DFT-PBEsol run on Rb2Co2NiS4 in Fmmm finished: volume = 21.4 Å³ per atom
PET-OMat-S (machine-learned potential) run on YTa2Ni9 in R-3m, neutral Ni vacancy (10-fold site), 36-atom cell, from the pure elements finished: formation energy = 1.82 eV
GFN1-xTB (tight binding) run on ordered Sn0.125Ge0.875 in Imm2, no. 44, Ge_Sn× center, 32-atom cell finished: density of states within about 0.4 eV of the Fermi level = 0.098 states/eV per atom
optB88-vdW run on InKSe(001) surface in Cmcm, no. 63, 13.0 Å film finished: electron affinity = 3.06 eV
DFT-HSE06 run on CdS5SeZn5 in Cm, no. 8, Cl_S center (site 1 of 5), 1 in 15 finished: computed widest gap near the Fermi level = 1.956 eV, computed gap between filled and empty levels = 0.000 eV
PBEsol+DMFT run on Ni2Ta3(110) surface in I4/mmm, no. 139, 6.7 Å film finished: computed band gap = 0.00 eV
r2SCAN+rVV10 run on CrV5W4(101) surface in P4/mmm, no. 123, 11.8 Å film finished: work function = 4.05 eV
r2SCAN+SOC run on InMgPdTi in P4mm, no. 99, V_Mg× center, 32-atom cell finished: density of states within about 0.4 eV of the Fermi level = 0.736 states/eV per atom
DFT-PBEsol run on NaO6Pb2Ru in P2_1/c, no. 14 (remark: doubtful) finished: shear modulus (Hill average) = 36.64 GPa, Young's modulus (Hill average) = 95.41 GPa, Poisson's ratio (Hill average) = 0.302, longitudinal speed of sound in a polycrystal = 3.998 km/s, transverse speed of sound in a polycrystal = 2.129 km/s, elastic Debye temperature = 300.9 K
r2SCAN+SOC run on CaInPt2(10-10) surface in P6_3/mmc, no. 194, 3.9 Å film finished: surface energy = 1.32 J/m²
r2SCAN+SOC run on In7GaAs4Sb4 in Pm, Ge substituting for As (site 1 of 4), 1 in 8 (remark: doubtful: it includes the strain energy of another functional's geometry) finished: substitution energy = 0.93 eV
PET-OMAD-S (machine-learned potential) run on Pd25Ta9Zn2 in Immm, no. 71, middle pair finished: interaction energy of the pair (negative for attraction) = -0.010 eV
r2SCAN+D3(BJ) run on CoTaTe2 in P2_1/c, no. 14 finished: lattice constant a = 8.169 Å, lattice constant b = 6.272 Å, lattice constant c = 7.716 Å [expt.: a = 8.152, b = 6.265, c = 7.795 Å (298 K, powder X-ray diffraction, on the paper's own axes)]
HSE12s run on AuInSr(100) surface in Pnma, no. 62, 15.3 Å film finished: computed band gap = 0.00 eV
DFT-r2SCAN run on cotunnite HfO2 in Pnma, Cu substituting for Hf, 1 in 16 (remark: doubtful) finished: lattice constant a = 5.563 Å, lattice constant b = 3.291 Å, lattice constant c = 6.470 Å, mean distance from the doped site to its 9 nearest neighbours = 2.340 Å, change in volume per atom = -0.343 %
r2SCAN+SOC run on HfNi2Si2 in I4/mmm, no. 139, Ca_Hf center, 1 in 5 finished: density of states within about 0.4 eV of the Fermi level = 0.544 states/eV per atom
DFT-HSE06 run on Na3O4Pu in Fmmm, no. 69 finished: computed widest gap near the Fermi level = 2.466 eV, computed gap between filled and empty levels = 2.466 eV, largest spin moment on one atom = 3.335 μB
DFT-HSE06 run on magnesium orthogermanate in Fddd, no. 70 finished: computed widest gap near the Fermi level = 4.989 eV, computed gap between filled and empty levels = 4.989 eV [expt.: Mg2GeO4 (spinel, Fd-3m): optical gap = 5.1 eV (film, spectroscopic ellipsometry)]
DFT-HSE06 run on 211 MAX phase AlCHf2(10-10) surface, 5.6 Å film finished: computed band gap = 0.00 eV
DFT-PBEsol run on InSe4Sn3 in P4/mmm, no. 123, V_Se× center (next to 4 In and 2 Sn), 32-atom cell finished: density of states within about 0.4 eV of the Fermi level = 0.235 states/eV per atom
DFT-r2SCAN run on yttrium disulfide in C2/m, no. 12 finished: computed widest gap near the Fermi level = 2.212 eV, computed gap between filled and empty levels = 2.212 eV
RPA@r2SCAN run on BaBr4H2Sr in Pm, no. 6 finished: formation energy = -1.93 eV per atom
r2SCAN+D3(BJ) run on Au3BaSi in P4/nmm, no. 129 (remark: doubtful: it includes the strain energy of another functional's geometry) finished: formation energy = -0.60 eV per atom
r2SCAN+rVV10 run on MnNb8(100) surface in I4/mmm, no. 139, 9.7 Å film finished: computed band gap = 0.00 eV